At the GGA-PBE level, B2 rhodium aluminide (Pm-3m, no. 221) shows a volume of 14 Å³ per atom.

At the r2SCAN+rVV10 level, Al<sub>3</sub>ScY<sub>2</sub>N<sub>6</sub> (C2/m, no. 12) shows a volume of 11 Å³ per atom.

According to GGA-PBE, TaB<sub>2</sub> (tantalum diboride) (Cmmm, no. 65) has a volume of 9 Å³ per atom. Experiment gives TaB2 (P6/mmm) a volume of 8.90 Å³/atom (diffraction).

According to PET-MAD-S 1.6 (machine-learned potential), InAl (P4/mmm, no. 123) has a volume of 21 Å³ per atom.

According to GGA-PBEsol, Ga<sub>3</sub>InP<sub>2</sub>As<sub>2</sub> (Cm, no. 8) has a volume of 23 Å³ per atom.

At the GGA-PBEsol level, SrCaTi2O6 (Fm-3m) shows a volume of 12 Å³ per atom.

According to MEAM (force field), Cu<sub>3</sub>Co (Pm-3m, no. 221) has a volume of 12 Å³ per atom.

According to PBE+D3(BJ), BiSbSe<sub>3</sub> (R3m, no. 160) has a volume of 27 Å³ per atom.

According to PBE+D3, Sb<sub>2</sub>Se<sub>3</sub> (diantimony triselenide) (Pnma, no. 62) has a volume of 28 Å³ per atom. As measured, Sb2Se3 (Pnma) has a volume of 27.09 Å³/atom (diffraction).

According to GFN1-xTB (tight binding), Ge<sub>3</sub>Si<sub>5</sub> (Cm, no. 8) has a volume of 23 Å³ per atom.

At the MACE-MPA-0 (machine-learned potential) level, NaBa2O6Cl (Fm-3m) shows a volume of 15 Å³ per atom.

According to PET-MAD-S 1.6 (machine-learned potential), BaSrCd4P4 (C2/m) has a volume of 25 Å³ per atom.